Computed values

| Crystal | Symmetry | System | measured | Theory | Remark | Result |
|---|---|---|---|---|---|---|
| rhombohedral AuNaF6 | #148 | - | - | r²SCAN+D3(BJ)-ATM | - | computed minimum direct energy gap 2.786 eV |
| cubic IrTaSi | #216 | -4.5% axial strain along [111] at fixed cross-section | - | HSE06 hybrid DFT | - | computed minimum direct energy gap 2.012 eV; elastic strain energy 47.36 meV/atom; σ (uniaxial, tension positive) -20.29 GPa |
| chalcopyrite silver aluminum sulfide | - | P = 1.5 GPa | AgAlS2 (I-42d): band gap = 3.19 eV (the energy of the direct band-edge exciton, at 300 K, by thermoreflectance spectroscopy, on a single crystal) | HSE06 hybrid DFT | - | computed minimum direct energy gap 2.919 eV |
| 3R-MoSe2 | R3m | +1.5% uniaxial strain along [11-20], other dimensions held | unstrained MoSe2 (P63/mmc): smallest direct gap = 1.42 eV (bulk) | HSE06+D3(BJ) | - | computed minimum direct energy gap 1.817 eV |
| orthorhombic InRb3P2 | #72 | - | - | sX-LDA | - | computed minimum direct energy gap 0.713 eV |
| tetragonal Cu2ZnSnS4 (CZTS) | #121 | - | - | HSE06 hybrid DFT | - | computed minimum direct energy gap 1.260 eV |
| cubic AgNaTe | #216 | - | - | HSE06 hybrid DFT | - | computed minimum direct energy gap 1.421 eV |
| BaCaAsF | P4/nmm | - | - | BEEF-vdW | - | computed minimum direct energy gap 1.770 eV |
| monoclinic Nb2SrS6 | #12 | - | - | AM05 | - | computed minimum direct energy gap 1.014 eV |
| Rh2O3(II)-type gallium oxide | - | +1% [001] uniaxial strain | unstrained Ga2O3 (β, C2/m): smallest direct gap = 4.9 eV (ARPES) | r2SCAN meta-GGA | - | computed minimum direct energy gap 3.339 eV |
| cubic strontium fluoride | - | [001], [110] shear strain component = +3% | - | DD-RSH-CAM | - | computed minimum direct energy gap 12.97 eV |
| rhombohedral NbBiSr2O6 | #148 | lattice fixed to that of Ba2BiNbO6 | - | HSE06 hybrid DFT | - | computed minimum direct energy gap 3.300 eV |
| tetragonal ordered Ga0.4Al0.6As | #119 | - | - | DD-PBE0+SOC | - | computed minimum direct energy gap 1.782 eV |
| tetragonal ordered In0.8Al0.2As | #82 | - | - | evGW0@r²SCAN | - | computed minimum direct energy gap 0.794 eV |
| monoclinic NiZrHfS4 | #8 | - | - | vdW-DF-cx | doubtful: the gap is so narrow that the bands may be crossed or inverted | computed minimum direct energy gap 0.062 eV |
| tetragonal BaKSF | #129 | - | - | DFT (PBEsol) | - | computed minimum direct energy gap 2.678 eV |
| wolframite-type magnesium tungstate | #13 | +2% (001) biaxial strain | unstrained MgWO4 (wolframite, monoclinic, P2/c): band gap = 4.06 eV | rVV10 | - | computed minimum direct energy gap 3.474 eV |
| orthorhombic Al3BP4 | #25 | - | - | HISS+SOC | - | computed minimum direct energy gap 2.007 eV |
| hexagonal H4NF | #186 | - | - | DFT-LDA | - | computed minimum direct energy gap 6.436 eV |
| CaPb2Br6 | R-3m | - | - | DFT-LDA | - | computed minimum direct energy gap 2.305 eV |
| InGa4PAs4 | R3m | +1.5% biaxial strain in the (0001) plane, other dimensions held | - | DD-RSH-CAM | - | computed minimum direct energy gap 0.734 eV |
| trigonal RhLiCs2Cl6 | #164 | - | - | DD-RSH-CAM | - | computed minimum direct energy gap 6.026 eV |
| trigonal ordered CrS1.5Se0.5 | #156 | P = 2 GPa | - | r²SCANh | - | computed minimum direct energy gap 1.035 eV |
| monoclinic P2Se | #11 | -1.5% (001) biaxial strain | - | DFT-LDA | - | computed minimum direct energy gap 0.540 eV |